PBEsol run on zinc-blende CdTe in F4̄3m, No. 216 finished: lattice constant a = 6.493 Å, density = 5.823 g/cm³, mean distance to the nearest neighbour = 2.812 Å, shortest distance from Te to its first shell of neighbours = 2.812 Å, longest distance from Te to its first shell of neighbours = 2.812 Å [lab value: a = 6.477 Å, density 5.87 g/cm³ (zincblende)]
PBEsol run on CuAu-ordered Ga₂PAs, (001) biaxial strain, ε = -2% finished: lattice constant a = 3.844 Å, lattice constant c = 5.645 Å, density = 4.885 g/cm³, mean distance to the nearest neighbour = 2.369 Å, shortest distance from As to its first shell of neighbours = 2.415 Å, longest distance from As to its first shell of neighbours = 2.415 Å
PBEsol run on zinc-blende AlAs in F-43m finished: lattice constant a = 5.681 Å, density = 3.691 g/cm³, mean distance to the nearest neighbour = 2.460 Å, mean distance from As to its 4 nearest neighbours = 2.460 Å [lab value: a = 5.656 Å (zinc blende), density 3.76 g/cm³ (zincblende, calculated from lattice parameter)]
PBEsol run on cubic BaF₂ in Fm3̄m, No. 225, at 6 gigapascals finished: lattice constant a = 5.971 Å, density = 5.471 g/cm³, mean distance to the nearest neighbour = 2.585 Å, shortest distance from Ba to its first shell of neighbours = 2.585 Å, longest distance from Ba to its first shell of neighbours = 2.585 Å, change in volume = -7.635 % [lab value: BaF2 (Fm-3m) at ambient pressure: a = 6.2 Å, density 4.89 g/cm³ (printed as specific gravity)]
PBEsol run on C54 TiSi₂, at 12 gigapascals finished: lattice constant a = 4.647 Å, lattice constant b = 7.961 Å, lattice constant c = 8.354 Å, density = 4.472 g/cm³, mean distance to the nearest neighbour = 2.475 Å, shortest distance from Ti to its first shell of neighbours = 2.486 Å [lab value: TiSi2 (Fddd): a = 4.8, b = 8.27, c = 8.55 Å (quoted from Rosenkranz and Frommeyer, on the paper's own axes); TiSi2 (Fddd) at ambient pressure: density 4 g/cm³ (300 K)]
PBEsol run on GeSiC₂ in R3m, No. 160 finished: lattice constant a = 3.147 Å, lattice constant c = 16.15 Å, density = 4.486 g/cm³, mean distance to the nearest neighbour = 1.764 Å, shortest distance from Si to its first shell of neighbours = 1.928 Å, longest distance from Si to its first shell of neighbours = 1.928 Å
PBEsol run on Ni₂Ga₃ in P3̄m1, No. 164 finished: lattice constant a = 4.010 Å, lattice constant c = 4.848 Å, density = 8.034 g/cm³, mean distance to the nearest neighbour = 2.416 Å [lab value: a = 4.054, c = 4.882 Å (β', trigonal or hexagonal)]
r²SCAN run on hcp La in P6₃/mmc, No. 194 finished: lattice constant a = 3.818 Å, lattice constant c = 6.009 Å, density = 6.083 g/cm³, mean distance to the nearest neighbour = 3.726 Å, shortest distance from La to its first shell of neighbours = 3.726 Å, longest distance from La to its first shell of neighbours = 3.818 Å [lab value: La (α-La type, P63/mmc): density 6.15 g/cm³ (298 K)]
PBEsol run on SnGeSi4 in I-4m2, +4.5% biaxial strain in the (001) plane finished: lattice constant a = 4.169 Å, lattice constant c = 16.36 Å, density = 3.548 g/cm³, mean distance to the nearest neighbour = 2.460 Å, shortest distance from Sn to its first shell of neighbours = 2.585 Å, longest distance from Sn to its first shell of neighbours = 2.585 Å
PBEsol run on HfPtSi in F-43m, -0.75% biaxial strain in the (111) plane finished: lattice constant a = 6.032 Å, density = 12.16 g/cm³, mean distance to the nearest neighbour = 2.605 Å, shortest distance from Si to its first shell of neighbours = 2.603 Å, longest distance from Si to its first shell of neighbours = 2.637 Å, strain normal to the (111) plane = 0.638 %
PBEsol run on LiPN2 in I-42d finished: lattice constant a = 4.532 Å, lattice constant c = 7.244 Å, density = 2.943 g/cm³, mean distance to the nearest neighbour = 1.753 Å, shortest distance from P to its first shell of neighbours = 1.643 Å, longest distance from P to its first shell of neighbours = 1.643 Å [lab value: a = 4.575, c = 7.118 Å]
PBEsol run on hexagonal LaCl3 in P63/m, -1.5% biaxial strain in the (0001) plane finished: lattice constant a = 7.316 Å, lattice constant c = 4.367 Å, density = 4.024 g/cm³, mean distance to the nearest neighbour = 2.894 Å, shortest distance from Cl to its first shell of neighbours = 2.894 Å, longest distance from Cl to its first shell of neighbours = 2.925 Å [lab value: unstrained LaCl3 (P63/m): a = 7.483, c = 4.375 Å, density 3.84 g/cm³ (298 K)]
PBEsol run on zinc-blende ZnSe in F-43m, -1% biaxial strain in the (111) plane finished: lattice constant a = 5.605 Å, density = 5.446 g/cm³, mean distance to the nearest neighbour = 2.425 Å, shortest distance from Zn to its first shell of neighbours = 2.425 Å, longest distance from Zn to its first shell of neighbours = 2.434 Å, strain normal to the (111) plane = 0.671 % [lab value: unstrained ZnSe (cubic, F-43m): density 5.264 g/cm³ (single crystal, 300 K); unstrained ZnSe (zinc blende, F-43m): a = 5.667 Å (300 K)]
PBEsol run on L11 PtCu finished: lattice constant a = 2.696 Å, lattice constant c = 12.77 Å, density = 16.03 g/cm³, mean distance to the nearest neighbour = 2.637 Å [lab value: a = 2.7, c = 12.9 Å (L1_1 (rhombohedral, ordered)); PtCu (hongshiite, R-3m): density 15.63 g/cm³]
PBEsol run on AlN in F-43m finished: lattice constant a = 4.380 Å, density = 3.240 g/cm³, mean distance to the nearest neighbour = 1.897 Å, mean distance from Al to its 4 nearest neighbours = 1.897 Å [lab value: a = 4.37 Å (zincblende); AlN (P63mc): density 3.255 g/cm³]
PBEsol run on Al₂PAs in R3m, No. 160 finished: lattice constant a = 3.942 Å, lattice constant c = 38.64 Å, density = 3.063 g/cm³, mean distance to the nearest neighbour = 2.398 Å